Computed values

* La2ZrS5 in Pnma: vdW-DF2 volume 24.0 Å³ per atom [measured: volume 21.71 Å³/atom (100 K, diffraction)]
* 1T-ZrSe2 in P-3m1: HSE06 volume 28.1 Å³ per atom